Calculated properties

crystal	space group	case	functional	remark	result	expt.
GaIn3N4	P3m1, no. 156	uniaxial strain ∥ [0001]: -1.6%	DFT-HSE06	-	theoretical band gap 0.93 eV	-
NbTaTiN3	Imm2, no. 44	+3.6% isotropic strain within the (010) plane	DFT-r2SCAN	-	volume 10.9 Å³/atom	-
AlB3N2As2	R3m, no. 160	-	DFT-PBEsol	-	density 4.445 g/cm³; mean distance to the nearest neighbour 1.748 Å; lattice constant a 3.149 Å; lattice constant c 30.97 Å; mean distance from the Al site to its 3 nearest neighbours 1.920 Å	-
SnGeSi2O8	Imm2, no. 44	(010)-plane biaxial strain: +2%, cell clamped out of plane	SevenNet-0 (machine-learned potential)	-	energy relative to the unstrained cell 15.02 meV/atom; mean in-plane stress, positive in tension 11.94 GPa	-
CdHgTe2	P-4m2	-	DFT-r2SCAN	-	volume 35.4 Å³/atom	-
GaNbC2	P3m1	-	revPBE	-	volume 14.2 Å³/atom	-
HfBa2Te4	I4/mmm, no. 139	-	DFT-PBE	-	volume 38.9 Å³/atom	-
Ir3PtGeSi3	Pm, no. 6	+2.4% axial strain along [010] at fixed cross-section	DFT-PBEsol	-	theoretical band gap 0.00 eV	-
NiBaP2O7	P-1, no. 2	-	PBE+U	-	formation energy -2.76 eV/atom	-
Ca4ZnO5	I4/mmm	-	MACE-MPA-0 (machine-learned potential)	-	bulk modulus 111 GPa	-
antifluorite Li2Se	-	-	HSE06@PBE	-	theoretical smallest direct gap 4.415 eV	-
Ru	Fm-3m	-	DFT-PBE	-	volume 13.8 Å³/atom	Ru (P63/mmc): volume 13.55 Å³/atom (diffraction)
AgInAu2Sn	P3m1	-2.4% biaxial strain in the (10-10) plane	DFT-PBE	-	lattice constant c 5.975 Å; density 10.89 g/cm³; mean distance to the nearest neighbour 2.791 Å; shortest distance from Sn to its first shell of neighbours 2.813 Å; longest distance from Sn to its first shell of neighbours 3.776 Å; strain normal to the (10-10) plane 4.356 %	-
HfNb5C3N3	Cm	-	PET-OMAD-S (machine-learned potential)	-	formation energy -1.04 eV/atom	-
AlB6N4Sb3	Cm, no. 8	-	PET-MAD-S 1.6 (machine-learned potential)	-	lowest optical phonon at the zone centre (negative if imaginary) -77.75 cm⁻¹	-
RhCrNaO4	Imma, no. 74	-	DFT-r2SCAN	-	largest spin moment on one atom 2.770 μB	-
Ga3Li	Pm-3m, no. 221	-	DFT-PBEsol	-	density of states within about 0.2 eV of the Fermi level 0.349 states/eV per atom; shear modulus (Hill average) 23.22 GPa; Young's modulus (Hill average) 61.16 GPa; elastic constant C11 91.87 GPa; elastic constant C12 37.69 GPa; elastic constant C44 20.94 GPa	-
Si3C2Ge	P3m1, no. 156	-	DFT-PBEsol	-	formation energy 0.17 eV/atom	-
IrSr3LiO6	R-3c, no. 167	-	DFT-PBE	-	net magnetic moment 0.18 μB/atom	-
wurtzite GaN	P63mc	+1.5% biaxial strain in the (0001) plane, other dimensions held	DFT-PBEsol	without LO-TO splitting	highest zone-center phonon frequency 657 cm-1	unstrained GaN (P63mc): highest zone-centre phonon 692 cm⁻¹ (300 K, inelastic x-ray scattering)
PbGe3Se4	Pm, no. 6	+1.5% isotropic strain within the (001) plane	r2SCAN+rVV10	doubtful	mean electron effective mass 0.51 m_e	-
Ti2ZrHfO8	I-4, no. 82	+1.2% isotropic strain within the (001) plane	DFT-PBE	-	theoretical band gap 3.09 eV	-
Au	-	-	DFT-PBEsol	-	volume 17.0 Å³/atom	volume 16.88 Å³/atom (293 K, diffraction)
wurtzite ZnS	P63mc, no. 186	-	PBE+D3	-	bulk modulus 79 GPa	bulk modulus 76.4 GPa (single crystal)
Ag3K5	P3m1, no. 156	-	PET-OMat-S (machine-learned potential)	-	formation energy 0.09 eV/atom	-
Mn2LaGe2	I4/mmm, no. 139	-3% isotropic strain within the (001) plane	DFT-PBE	-	lattice constant a 3.934 Å; lattice constant c 11.55 Å; density 7.322 g/cm³; mean distance to the nearest neighbour 2.571 Å; shortest distance from La to its first shell of neighbours 3.144 Å; longest distance from La to its first shell of neighbours 3.494 Å	unstrained Mn2LaGe2 (I4/mmm): a = 4.19, c = 10.95 Å (single crystal, X-ray diffraction)
ScHo3N4	Pm-3m, no. 221	-	SevenNet-l3i5 (machine-learned potential)	not the ground state; without LO-TO splitting	highest zone-center phonon frequency 455 cm-1	-
YInO3	P3m1, no. 156	-	DFT-PBE	-	theoretical band gap 1.75 eV	YInO3 (P63cm): band gap 3.8 eV (powder, diffuse reflectance edge)
PbSrCl4	R-3m, no. 166	uniaxial strain ∥ [11-20]: +1.5%	DFT (LDA)	-	volume 26.8 Å³/atom	-
Pb2SnTiO6	Pmm2	-	PBEsol+U	-	theoretical band gap 1.95 eV	-
Bi3Ca	Pm-3m, no. 221	keeping the BaBi3 lattice	DFT (LDA)	doubtful	density of states within about 0.2 eV of the Fermi level 0.476 states/eV per atom; mean Fermi velocity 9.279 10⁵ m/s	-
alpha-Fe	-	b.c.c. input cell	EAM (force field)	-	volume 11.8 Å³/atom	volume 11.77 Å³/atom (300 K, diffraction)